Simulation summary

ZrSi₅C₅Sn in P3 by PET-OMat-S (machine-learned potential) → Voigt–Reuss–Hill shear modulus 63.32 GPa, Young's modulus (Voigt–Reuss–Hill average) 167.3 GPa, single-crystal elastic constant C11 217.2 GPa, single-crystal elastic constant C12 135.4 GPa, single-crystal elastic constant C13 81.72 GPa, single-crystal elastic constant C33 391.3 GPa
scandium aluminum oxide (ScAlO₃) in R32, -0.75% (112̄0) biaxial strain by DFT (PBEsol) → a 5.043 Å, c lattice constant 13.46 Å, mass per unit volume 4.002 g/cc, mean nearest-neighbor separation 1.946 Å, shortest center-to-vertex distance in the O coordination polyhedron 1.899 Å, longest O bond length in the first coordination shell 2.007 Å; vs observed: unstrained ScAlO3 (perovskite, Pnma): density = 4.28 g/cm³
platinum palladium silicide (PtPdSi₂) in P2₁/m by DFT (PBE) → near-Fermi-level density of states (DOS, window half-width ≈ 0.4 eV) 0.259 states/eV per atom
TaNbCN in R3m by DFT (PBE) (remark: doubtful: it includes the strain energy of another functional's geometry) → formation energy -0.94 eV per atom
Ti₄SSe₇ in Pm by PBE+D3(BJ) → near-Fermi-level density of states (DOS, window half-width ≈ 0.4 eV) 0.406 states/eV per atom
hafnium titanium nitride (Hf₅TiN₆) in P4/mmm by DFT (PBEsol) → computed energy band gap 0.00 eV
CuAu-I ordered InGaAs₂ by MACE-MPA-0 (machine-learned potential) → Voigt–Reuss–Hill shear modulus 24.59 GPa, Young's modulus (Voigt–Reuss–Hill average) 64.30 GPa, single-crystal elastic constant C11 93.85 GPa, single-crystal elastic constant C12 23.25 GPa, single-crystal elastic constant C13 47.08 GPa, single-crystal elastic constant C33 79.32 GPa
intermetallic Fe₄Co₃Pt in Cmmm by PW91 → magnetization M 2.13 Bohr magnetons per atom
Sn₂GeSi₇ in R3m, +1.5% (0001) biaxial strain by rev-vdW-DF2 → near-Fermi-level density of states (DOS, window half-width ≈ 0.2 eV) 0.037 states/eV per atom, energy difference ΔE with respect to the unstrained lattice 5.078 meV atom⁻¹, mean in-plane stress (negative in compression) 2.256 GPa
L10 NiFe in P4/mmm, +1% uniaxial strain along [001] by DFT (PBEsol) → lowest zone-centre optic mode frequency (negative when imaginary) 208.7 cm-1
Na2MnO3 in C2/m by PBE+U → a 5.288 Å, lattice parameter b 9.165 Å, c lattice constant 5.690 Å, β (conventional cell) 108.6 deg
yttrium gold oxide (Y₂AuO₄) in I4/mmm by WC → Voigt–Reuss–Hill shear modulus 33.18 GPa, Young's modulus (Voigt–Reuss–Hill average) 92.73 GPa, single-crystal elastic constant C11 364.5 GPa, single-crystal elastic constant C12 181.5 GPa, single-crystal elastic constant C13 42.80 GPa, single-crystal elastic constant C33 204.5 GPa
Li₂TiGeO₅ in P4/nmm, external pressure of 10 GPa by DFT (PBEsol) → a 6.560 Å, c lattice constant 4.107 Å, mass per unit volume 4.028 g/cc, mean nearest-neighbor separation 1.779 Å, shortest center-to-vertex distance in the Ge coordination polyhedron 1.735 Å, longest Ge bond length in the first coordination shell 1.735 Å; vs observed: Li2TiGeO5 (P4/nmm) at ambient pressure: a = 6.611, c = 4.437 Å (X-ray powder diffraction)
gallium telluride (GaTe), atomically thin sheet, at the lattice parameters of GaSe by PBEsol+D3 → harmonic mean of the directional hole effective masses 0.168 m_e
hafnium tantalum niobium carbide (HfTa₂Nb₂C₅) in P1̄, atomic ordering with C2/m symmetry by r2SCAN+SOC → computed energy band gap 0.00 eV
magnesium oxide (MgO) by PBE+D3(BJ) → harmonic mean of the directional hole effective masses 0.863 m_e
SrCaAsI in Pmm2, (001)-plane biaxial strain: +1%, cell clamped out of plane by r2SCAN meta-GGA → electron effective mass m* 0.31 m_e
intermetallic Nb₃Sn in P6₃/mmc by DFT (PBEsol) → mass per unit volume 8.951 g/cc, mean nearest-neighbor separation 2.843 Å, a 5.897 Å, c lattice constant 4.896 Å, mean bond length between the Nb site and its 12 nearest neighbours 2.958 Å; vs observed: Nb3Sn (Cr3Si type, Pm-3n): density = 8.95 g/cm³
rubidium thallium bismuth oxide (RbTlBi₂O₄) in C2 by HSE06@PBE → computed minimum vertical band gap 3.087 eV
TaMo₃S₅Se₃ in Pm, uniaxial strain ∥ [001]: -1.5% by optB88-vdW → near-Fermi-level density of states (DOS, window half-width ≈ 0.4 eV) 0.226 states/eV per atom, energy difference ΔE with respect to the unstrained lattice 0.795 meV atom⁻¹, uniaxial stress σ (positive in tension) -0.856 GPa
barium zirconium tantalum oxide (Ba₄Zr₃TaO₁₂) in Im3̄m by DFT-LDA → mass per unit volume 7.021 g/cc, mean nearest-neighbor separation 2.218 Å, a 8.271 Å, mean bond length between the Ta site and its 6 nearest neighbours 2.009 Å
bismuth nickel oxide (BiNiO₃) in R3c, (0001)-plane biaxial strain: +1%, cell clamped out of plane by DFT (PBEsol) → energy difference ΔE with respect to the unstrained lattice 2.406 meV atom⁻¹, mean in-plane stress (negative in compression) 3.878 GPa
ZnSnSe2 in P4mm by MACE-MPA-0 (machine-learned potential) (remark: doubtful: it includes the strain energy of another functional's geometry) → formation energy -0.26 eV per atom
indium aluminum oxide (InAlO₃) in R3c, +2% (0001) biaxial strain by revPBE → computed energy band gap 2.34 eV
PbZnS2 in P-6m2 by rev-vdW-DF2 → a 3.892 Å, c lattice constant 16.96 Å, mass per unit volume 5.024 g/cc, mean nearest-neighbor separation 2.473 Å
gadolinium oxide (Gd₂O₃) in P6/mmm by DFT (PBEsol) → formation energy -3.36 eV per atom; vs observed: Gd2O3 (Ia-3): formation enthalpy = -434 kcal/mol (298 K)
intermetallic Ru₅Co₃Al₈ in Pmmm by PET-OMat-S (machine-learned potential) → lowest zone-centre optic mode frequency (negative when imaginary) 100.3 cm-1
potassium lanthanum titanium oxide (KLaTi₂O₆) in Amm2, shear strain of +3.38% between the [100] and [001] directions by DFT (PBE) → mean nearest-neighbor separation 2.051 Å, shortest center-to-vertex distance in the K coordination polyhedron 2.749 Å, longest K bond length in the first coordination shell 3.021 Å
PtPd3 in P-6m2, at 2 GPa by DFT (PBE) (remark: doubtful) → electronic density of states at the Fermi level N(EF) 2.145 states/eV per atom
tungsten molybdenum selenide (WMoSe₄), atomically thin sheet, isotropic in-plane strain of -1% by PET-MAD-S 1.6 (machine-learned potential) (remark: without LO-TO splitting) → highest Γ-point phonon frequency 341 cm-1
HfWCN in P3m1, +1% uniaxial strain along [0001] by DFT (PBEsol) → near-Fermi-level density of states (DOS, window half-width ≈ 0.2 eV) 0.382 states/eV per atom, average electron speed at the Fermi level 3.560 10⁵ m/s, energy difference ΔE with respect to the unstrained lattice 2.413 meV atom⁻¹, uniaxial stress σ (positive in tension) 7.314 GPa
CuSn3O4 in P4mm, +3% biaxial strain in the (100) plane by rev-vdW-DF2 → c lattice constant 9.336 Å, mass per unit volume 5.773 g/cc, mean nearest-neighbor separation 2.129 Å, shortest center-to-vertex distance in the Cu coordination polyhedron 1.921 Å, longest Cu bond length in the first coordination shell 2.004 Å, perpendicular strain ε⊥ along the (100) normal -2.118 %